First-principles data

With revTPSS, we obtain for ZrO<sub>2</sub> (Pnma) (remark: doubtful) a hole mass (harmonic mean over directions) of 3.526 m_e.
Calculations on AuAgSn<sub>4</sub> (Imma) with r²SCAN yield a lattice constant a of 8.999 Å, a lattice constant b of 13.40 Å, a lattice constant c of 10.10 Å, a density of 8.504 g/cm³, a mean distance to the nearest neighbour of 2.873 Å and a shortest distance from Au to another atom of 2.864 Å.
Calculations on Rh<sub>2</sub>Co<sub>3</sub> (Fmmm) (at 10 GPa) with PBEsol yield a longest distance from Co to its first shell of neighbours of 3.009 Å and a change in volume of -3.755 %.
With GLLB-SC, we obtain for AuTaBr<sub>6</sub> (R-3) (at 2 GPa) an electron effective mass of 0.75 electron masses.
Calculations on U<sub>2</sub>Zr (P6/mmm) with PBEsol yield an elastic constant C13 of 52.11 GPa, an elastic constant C33 of 242.0 GPa, an elastic constant C44 of 95.90 GPa, a Poisson's ratio (Hill average) of 0.223, a longitudinal speed of sound in a polycrystal of 3.829 km/s and a transverse speed of sound in a polycrystal of 2.286 km/s.
With rVV10, we obtain for C<sub>14</sub>H<sub>8</sub>AuBi<sub>6</sub>O<sub>2</sub> (P-1) (at 3 GPa) a density of states within about 0.4 eV of the Fermi level of 0.132 states/eV per atom.
Calculations on NbW5Mo (Fmm2) (+1% biaxial strain in the (010) plane) with r²SCAN yield a longest distance from W to its first shell of neighbours of 3.247 Å and a strain normal to the (010) plane of -0.809 %.
With r²SCAN, we obtain for PuGe (Pnma) a magnetic moment of 2.9 μB per atom.
With r²SCAN, we obtain for LuAu<sub>2</sub>O<sub>4</sub> (I4<sub>1</sub>/a) a volume of 13 Å³ per atom.
With PBEsol, we obtain for pyrite-type PbO<sub>2</sub> (ε = +3% along [111], all other strain components zero) an energy relative to the unstrained cell of 8.032 meV/atom and a uniaxial stress, positive in tension of 6.766 GPa.
With PET-OMAD-S (machine-learned potential), we obtain for GaAl4N5 (Imm2) a shear modulus (Hill average) of 111.5 GPa, a Young's modulus (Hill average) of 280.2 GPa, a Poisson's ratio (Hill average) of 0.256, a Vickers hardness (empirical estimate) of 16.84 GPa, a longitudinal speed of sound in a polycrystal of 9.397 km/s and a transverse speed of sound in a polycrystal of 5.379 km/s.
As measured, CF5NS2 (P-1) has a volume of 15.72 Å³/atom (diffraction). With rev-vdW-DF2, we obtain for CF<sub>5</sub>NS<sub>2</sub> (P-1) a volume of 15 Å³ per atom.